AlBNAs (space group Pmm2), at 4 GPa
functional: PBEsol
volume: 12 Å³ per atom

Ba2TiSnO6 (space group P4/mmm), -1% biaxial strain in the (001) plane
functional: PBE
volume: 14 Å³ per atom

TiIrNi₂Si₈ (space group Cmmm, No. 65)
functional: PET-OMat-S (machine-learned potential)
volume: 15 Å³ per atom

Cs₂ScTlCl₆ (space group Fm3̄m, No. 225), +0.8% equibiaxial strain in (001)
functional: PBEsol
volume: 33 Å³ per atom

HfV₂C₂Si (space group P3m1, No. 156), -3.6% equibiaxial strain in (0001)
functional: PBE
volume: 12 Å³ per atom

rock-salt CdSe
functional: r2SCAN
volume: 23 Å³ per atom
observed: CdSe (P63mc): volume = 28.05 Å³/atom (diffraction)

Ta₅WN₃ (space group Cm, No. 8)
functional: r2SCAN
volume: 13 Å³ per atom

trigonal K₃NaCr₂O₈, under uniaxial strain of +2% in the [0001] direction
functional: PBEsol
volume: 16 Å³ per atom
observed: unstrained K3NaCr2O8 (P-3m1): volume = 15.96 Å³/atom (diffraction)

SnSi₅Ge₆ (space group C2, No. 5), +2% equibiaxial strain in (010)
functional: r2SCAN
volume: 23 Å³ per atom

CoRuAl₂ (space group P4/mmm, No. 123), under uniaxial strain of +1.5% in the [001] direction
functional: PBEsol
volume: 12 Å³ per atom

hexagonal close-packed Al
functional: SevenNet-0 (machine-learned potential)
volume: 16 Å³ per atom
observed: Al (Fm-3m): volume = 16.60 Å³/atom (diffraction)

B₂AsSb (space group P4̄m2, No. 115), +2% equibiaxial strain in (001)
functional: r2SCAN
volume: 16 Å³ per atom

RbSrI₃ (space group Pnma, No. 62)
functional: PET-OMAD-S+D3(BJ) (machine-learned potential)
remark: doubtful: it relaxed to a cell whose proportions differ from the given one's by over 8%
volume: 39 Å³ per atom

Pt₂GeSi (space group Pmma, No. 51), +2% equibiaxial strain in (001)
functional: r2SCAN
volume: 16 Å³ per atom

wurtzite InSb, +2% equibiaxial strain in (0001)
functional: r2SCAN
volume: 36 Å³ per atom
observed: unstrained InSb (F-43m): volume = 33.85 Å³/atom (diffraction)

In2Al4PAs5 (space group P3m1)
functional: PET-OMat-S (machine-learned potential)
volume: 20 Å³ per atom

Cu₂AsBr (space group P3m1, No. 156)
functional: SevenNet-0 (machine-learned potential)
volume: 21 Å³ per atom

MgZnO₂ (space group P3m1, No. 156), -1.5% equibiaxial strain in (0001)
functional: rSCAN
volume: 12 Å³ per atom

Pd₂Ni₆Ge₇Si (space group Pm, No. 6), -0.5% equibiaxial strain in (001)
functional: r2SCAN
volume: 14 Å³ per atom

Ti3VC2N2 (space group R3m)
functional: r2SCAN
volume: 10 Å³ per atom

AgCu₂Sb (space group F4̄3m, No. 216), 6 GPa
functional: LDA
volume: 15 Å³ per atom

HfZr2NbO8 (space group Pmm2)
functional: PBE
volume: 11 Å³ per atom

B₆AlSb₇ (space group Cm, No. 8), under uniaxial strain of +1.2% in the [100] direction
functional: PBE
volume: 20 Å³ per atom

ZnSnAl₄O₈ (space group C2/m, No. 12), +1.5% equibiaxial strain in (001)
functional: PET-OMAD-S (machine-learned potential)
volume: 11 Å³ per atom